| compound | space group | case | theory | remark | result | expt. |
|---|---|---|---|---|---|---|
| gamma-CuMoO$_4$ | - | at 300 kelvin | r2SCAN | - | phonon thermal conductivity along the a axis 3.6 W m⁻¹ K⁻¹; κ$_{lat}$ (b axis) 1.9 W m⁻¹ K⁻¹; lattice thermal conductivity κ$_l$ in the c direction 2.5 W m⁻¹ K⁻¹ | - |
| hexagonal Ca$_3$BN$_3$ | P6$_3$/m, hexagonal | at 300 kelvin | r2SCAN | - | κ$_{lat}$ 8.4 W m⁻¹ K⁻¹; κ$_{lat}$ without phonon-isotope scattering 8.6 W m⁻¹ K⁻¹; phonon thermal conductivity for a grain size of 100 nm 5.6 W m⁻¹ K⁻¹; lattice heat diffusivity 4.0 mm²/s; volumetric heat capacity at constant volume 2.13 MJ/(m³ K); heat-capacity-weighted anharmonic linewidth-to-frequency ratio in percent 1.3 | - |
| MgZn3(CO3)4 | R-3 | at 600 K | r2SCAN | - | κ$_{lat}$ 2.7 W m⁻¹ K⁻¹; κ$_{lat}$ without phonon-isotope scattering 2.8 W m⁻¹ K⁻¹; phonon thermal conductivity for a grain size of 100 nm 2.5 W m⁻¹ K⁻¹; lattice heat diffusivity 0.75 mm²/s; volumetric heat capacity at constant volume 3.66 MJ/(m³ K); heat-capacity-weighted anharmonic linewidth-to-frequency ratio in percent 4.2 | - |
| monoclinic ScSbO$_4$ | P2$_1$/c, monoclinic | at 600 kelvin | r2SCAN | - | phonon thermal conductivity along the a axis 9.3 W m⁻¹ K⁻¹; κ$_{lat}$ (b axis) 9.2 W m⁻¹ K⁻¹; lattice thermal conductivity κ$_l$ in the c direction 11 W m⁻¹ K⁻¹ | - |
| Sr3MoO6 | R-3 | at 600 K | r2SCAN | - | phonon thermal conductivity along the a axis 2.9 W m⁻¹ K⁻¹; κ$_{lat}$ (b axis) 2.9 W m⁻¹ K⁻¹; lattice thermal conductivity κ$_l$ in the c direction 2.4 W m⁻¹ K⁻¹ | - |
| monoclinic IrSiTe | P2$_1$/c, monoclinic | at 600 kelvin | r2SCAN | - | κ$_{lat}$ 13 W m⁻¹ K⁻¹; κ$_{lat}$ without phonon-isotope scattering 13 W m⁻¹ K⁻¹; phonon thermal conductivity for a grain size of 100 nm 7.3 W m⁻¹ K⁻¹; lattice heat diffusivity 6.3 mm²/s; volumetric heat capacity at constant volume 2.07 MJ/(m³ K); heat-capacity-weighted anharmonic linewidth-to-frequency ratio in percent 0.97 | - |
| triclinic GeV$_2$O$_6$ | P$\bar{1}$, triclinic | at 300 kelvin | r2SCAN+U | - | phonon thermal conductivity along the a axis 22 W m⁻¹ K⁻¹; κ$_{lat}$ (b axis) 9.0 W m⁻¹ K⁻¹; lattice thermal conductivity κ$_l$ in the c direction 11 W m⁻¹ K⁻¹ | - |
| monoclinic La$_3$Y$_{13}$O$_{24}$ | C2, monoclinic | at 600 kelvin | r2SCAN | - | κ$_{lat}$ 4.1 W m⁻¹ K⁻¹; κ$_{lat}$ without phonon-isotope scattering 4.1 W m⁻¹ K⁻¹; phonon thermal conductivity for a grain size of 100 nm 2.9 W m⁻¹ K⁻¹; lattice heat diffusivity 1.6 mm²/s; volumetric heat capacity at constant volume 2.53 MJ/(m³ K); heat-capacity-weighted anharmonic linewidth-to-frequency ratio in percent 3.6 | - |
| monoclinic BeP$_2$O$_6$ | P2$_1$/c, monoclinic | at 300 kelvin | r2SCAN | - | κ$_{lat}$ 4.0 W m⁻¹ K⁻¹; κ$_{lat}$ without phonon-isotope scattering 4.0 W m⁻¹ K⁻¹; phonon thermal conductivity for a grain size of 100 nm 3.3 W m⁻¹ K⁻¹; lattice heat diffusivity 1.9 mm²/s; volumetric heat capacity at constant volume 2.06 MJ/(m³ K); heat-capacity-weighted anharmonic linewidth-to-frequency ratio in percent 2.0 | - |
| trigonal GaGeAsS | P3m1, trigonal | at 600 kelvin | r2SCAN+rVV10 | - | κ$_{lat}$ 9.1 W m⁻¹ K⁻¹; κ$_{lat}$ without phonon-isotope scattering 9.3 W m⁻¹ K⁻¹; phonon thermal conductivity for a grain size of 100 nm 5.9 W m⁻¹ K⁻¹; lattice heat diffusivity 5.2 mm²/s; volumetric heat capacity at constant volume 1.75 MJ/(m³ K); heat-capacity-weighted anharmonic linewidth-to-frequency ratio in percent 1.5 | - |
| monoclinic ordered Ga$_{0.25}$Al$_{0.75}$N | Pm, monoclinic | at 600 kelvin | r2SCAN | - | κ$_{lat}$ 57 W m⁻¹ K⁻¹; κ$_{lat}$ without phonon-isotope scattering 57 W m⁻¹ K⁻¹; phonon thermal conductivity for a grain size of 100 nm 26 W m⁻¹ K⁻¹; lattice heat diffusivity 17 mm²/s; volumetric heat capacity at constant volume 3.40 MJ/(m³ K); heat-capacity-weighted anharmonic linewidth-to-frequency ratio in percent 0.62 | - |
| trigonal YAlWO$_6$ | P$\bar{3}$1c, trigonal | at 600 kelvin | r2SCAN | - | κ$_{lat}$ 3.4 W m⁻¹ K⁻¹; κ$_{lat}$ without phonon-isotope scattering 3.4 W m⁻¹ K⁻¹; phonon thermal conductivity for a grain size of 100 nm 2.8 W m⁻¹ K⁻¹; lattice heat diffusivity 1.1 mm²/s; volumetric heat capacity at constant volume 3.21 MJ/(m³ K); heat-capacity-weighted anharmonic linewidth-to-frequency ratio in percent 4.5 | - |
| Sm3AgSiS7 | P63 | at 600 K | r2SCAN | - | phonon thermal conductivity along the a axis 0.86 W m⁻¹ K⁻¹; κ$_{lat}$ (b axis) 0.86 W m⁻¹ K⁻¹; lattice thermal conductivity κ$_l$ in the c direction 1.8 W m⁻¹ K⁻¹ | - |
| Ca3ZnMnO6 | R-3c | at 600 K | r2SCAN+U | - | phonon thermal conductivity along the a axis 1.8 W m⁻¹ K⁻¹; κ$_{lat}$ (b axis) 1.8 W m⁻¹ K⁻¹; lattice thermal conductivity κ$_l$ in the c direction 3.0 W m⁻¹ K⁻¹ | - |
| monoclinic LaSc$_3$S$_6$ | P2$_1$/m, monoclinic | at 300 kelvin | r2SCAN | - | κ$_{lat}$ 3.0 W m⁻¹ K⁻¹; κ$_{lat}$ without phonon-isotope scattering 3.0 W m⁻¹ K⁻¹; phonon thermal conductivity for a grain size of 100 nm 2.3 W m⁻¹ K⁻¹; lattice heat diffusivity 1.7 mm²/s; volumetric heat capacity at constant volume 1.78 MJ/(m³ K); heat-capacity-weighted anharmonic linewidth-to-frequency ratio in percent 1.6 | - |
| tetragonal Hg$_2$SnSiP$_4$ | I$\bar{4}$, tetragonal | at 600 kelvin | r2SCAN | - | κ$_{lat}$ 0.87 W m⁻¹ K⁻¹; κ$_{lat}$ without phonon-isotope scattering 0.87 W m⁻¹ K⁻¹; phonon thermal conductivity for a grain size of 100 nm 0.62 W m⁻¹ K⁻¹; lattice heat diffusivity 0.50 mm²/s; volumetric heat capacity at constant volume 1.73 MJ/(m³ K); heat-capacity-weighted anharmonic linewidth-to-frequency ratio in percent 3.5 | - |
| rhombohedral Mg$_2$ScCr$_3$Se$_8$ | R$\bar{3}$m, rhombohedral | at 300 kelvin | r2SCAN | - | κ$_{lat}$ 9.3 W m⁻¹ K⁻¹; κ$_{lat}$ without phonon-isotope scattering 9.6 W m⁻¹ K⁻¹; phonon thermal conductivity for a grain size of 100 nm 4.3 W m⁻¹ K⁻¹; lattice heat diffusivity 5.5 mm²/s; volumetric heat capacity at constant volume 1.70 MJ/(m³ K); heat-capacity-weighted anharmonic linewidth-to-frequency ratio in percent 0.73 | - |
| tetragonal Sc$_2$WO$_6$ | P4$_2$/mnm, tetragonal | at 300 kelvin | r2SCAN | - | κ$_{lat}$ 10 W m⁻¹ K⁻¹; κ$_{lat}$ without phonon-isotope scattering 10 W m⁻¹ K⁻¹; phonon thermal conductivity for a grain size of 100 nm 6.4 W m⁻¹ K⁻¹; lattice heat diffusivity 3.8 mm²/s; volumetric heat capacity at constant volume 2.65 MJ/(m³ K); heat-capacity-weighted anharmonic linewidth-to-frequency ratio in percent 2.3 | - |
| hexagonal ordered W$_{0.875}$Mo$_{0.125}$Se$_2$ | P$\bar{6}$m2, hexagonal | at 300 kelvin | r2SCAN+rVV10 | - | κ$_{lat}$ 32 W m⁻¹ K⁻¹; κ$_{lat}$ without phonon-isotope scattering 34 W m⁻¹ K⁻¹; phonon thermal conductivity for a grain size of 100 nm 12 W m⁻¹ K⁻¹; lattice heat diffusivity 17 mm²/s; volumetric heat capacity at constant volume 1.85 MJ/(m³ K); heat-capacity-weighted anharmonic linewidth-to-frequency ratio in percent 0.22 | - |
| TaO2I | Cmcm | at 300 K | r2SCAN+rVV10 | - | κ$_{lat}$ 13 W m⁻¹ K⁻¹; κ$_{lat}$ without phonon-isotope scattering 13 W m⁻¹ K⁻¹; phonon thermal conductivity for a grain size of 100 nm 8.6 W m⁻¹ K⁻¹; lattice heat diffusivity 7.0 mm²/s; volumetric heat capacity at constant volume 1.78 MJ/(m³ K); heat-capacity-weighted anharmonic linewidth-to-frequency ratio in percent 1.6 | - |
| tetragonal BeCdSn$_2$As$_4$ | I$\bar{4}$, tetragonal | at 600 kelvin | r2SCAN+rVV10 | - | phonon thermal conductivity along the a axis 5.5 W m⁻¹ K⁻¹; κ$_{lat}$ (b axis) 5.5 W m⁻¹ K⁻¹; lattice thermal conductivity κ$_l$ in the c direction 4.6 W m⁻¹ K⁻¹ | - |
| defect chalcopyrite CdGa$_2$Te$_4$ | I$\bar{4}$, tetragonal | at 300 kelvin | r2SCAN+rVV10 | - | κ$_{lat}$ 3.5 W m⁻¹ K⁻¹; κ$_{lat}$ without phonon-isotope scattering 3.5 W m⁻¹ K⁻¹; phonon thermal conductivity for a grain size of 100 nm 1.9 W m⁻¹ K⁻¹; lattice heat diffusivity 2.8 mm²/s; volumetric heat capacity at constant volume 1.25 MJ/(m³ K); heat-capacity-weighted anharmonic linewidth-to-frequency ratio in percent 1.0 | - |
| orthorhombic BeSnN$_2$ | Pna2$_1$, orthorhombic | at 600 kelvin | r2SCAN | - | phonon thermal conductivity along the a axis 6.9 W m⁻¹ K⁻¹; κ$_{lat}$ (b axis) 8.4 W m⁻¹ K⁻¹; lattice thermal conductivity κ$_l$ in the c direction 8.5 W m⁻¹ K⁻¹ | - |
| α-SnS | Pnma, orthorhombic | at 300 kelvin | r2SCAN+rVV10 | - | phonon thermal conductivity along the a axis 1.4 W m⁻¹ K⁻¹; κ$_{lat}$ (b axis) 4.2 W m⁻¹ K⁻¹; lattice thermal conductivity κ$_l$ in the c direction 1.8 W m⁻¹ K⁻¹ | thermal conductivity = 1.23 W/(m K) (polycrystal, 295 K, less the electrons' part, laser flash), thermal conductivity = 3.03 W/(m K) (single crystal, 298 K, lattice part, before Se alloying) |
| Sr5Bi2O2 | P4/mmm | at 300 K | r2SCAN+rVV10 | - | phonon thermal conductivity along the a axis 2.6 W m⁻¹ K⁻¹; κ$_{lat}$ (b axis) 2.6 W m⁻¹ K⁻¹; lattice thermal conductivity κ$_l$ in the c direction 2.2 W m⁻¹ K⁻¹ | - |
| rhombohedral LaSb$_5$O$_{12}$ | R$\bar{3}$m, rhombohedral | at 600 kelvin | r2SCAN | - | phonon thermal conductivity along the a axis 3.3 W m⁻¹ K⁻¹; κ$_{lat}$ (b axis) 3.3 W m⁻¹ K⁻¹; lattice thermal conductivity κ$_l$ in the c direction 1.9 W m⁻¹ K⁻¹ | - |
| LaCu2O4 | C2/c | at 600 K | r2SCAN | - | κ$_{lat}$ 5.7 W m⁻¹ K⁻¹; κ$_{lat}$ without phonon-isotope scattering 5.7 W m⁻¹ K⁻¹; phonon thermal conductivity for a grain size of 100 nm 4.1 W m⁻¹ K⁻¹; lattice heat diffusivity 1.8 mm²/s; volumetric heat capacity at constant volume 3.24 MJ/(m³ K); heat-capacity-weighted anharmonic linewidth-to-frequency ratio in percent 2.6 | - |
| triclinic NiVO$_3$ | P$\bar{1}$, triclinic | at 600 kelvin | r2SCAN+U | - | phonon thermal conductivity along the a axis 6.2 W m⁻¹ K⁻¹; κ$_{lat}$ (b axis) 5.6 W m⁻¹ K⁻¹; lattice thermal conductivity κ$_l$ in the c direction 5.6 W m⁻¹ K⁻¹ | - |
| Ca2FeGaO5 | Pnma | at 600 K | r2SCAN+U | - | κ$_{lat}$ 2.2 W m⁻¹ K⁻¹; κ$_{lat}$ without phonon-isotope scattering 2.2 W m⁻¹ K⁻¹; phonon thermal conductivity for a grain size of 100 nm 2.0 W m⁻¹ K⁻¹; lattice heat diffusivity 0.69 mm²/s; volumetric heat capacity at constant volume 3.15 MJ/(m³ K); heat-capacity-weighted anharmonic linewidth-to-frequency ratio in percent 7.7 | - |
| trigonal BiInIrO$_6$ | P$\bar{3}$1c, trigonal | at 600 kelvin | r2SCAN | - | κ$_{lat}$ 1.2 W m⁻¹ K⁻¹; κ$_{lat}$ without phonon-isotope scattering 1.2 W m⁻¹ K⁻¹; phonon thermal conductivity for a grain size of 100 nm 1.1 W m⁻¹ K⁻¹; lattice heat diffusivity 0.40 mm²/s; volumetric heat capacity at constant volume 2.90 MJ/(m³ K); heat-capacity-weighted anharmonic linewidth-to-frequency ratio in percent 7.6 | - |
| cubic AgMgCr$_4$Se$_8$ | F$\bar{4}$3m, cubic | at 600 kelvin | r2SCAN | metallic, and in good metals electrons carry most of the heat; the lattice part leaves out scattering by electrons, so may be too high | κ$_{lat}$ 2.6 W m⁻¹ K⁻¹; κ$_{lat}$ without phonon-isotope scattering 2.6 W m⁻¹ K⁻¹; phonon thermal conductivity for a grain size of 100 nm 1.7 W m⁻¹ K⁻¹; lattice heat diffusivity 1.4 mm²/s; volumetric heat capacity at constant volume 1.86 MJ/(m³ K); heat-capacity-weighted anharmonic linewidth-to-frequency ratio in percent 3.1 | - |
| orthorhombic Ca$_2$MnAs$_2$ | Ibam, orthorhombic | at 600 kelvin | r2SCAN | - | phonon thermal conductivity along the a axis 1.6 W m⁻¹ K⁻¹; κ$_{lat}$ (b axis) 1.2 W m⁻¹ K⁻¹; lattice thermal conductivity κ$_l$ in the c direction 2.1 W m⁻¹ K⁻¹ | - |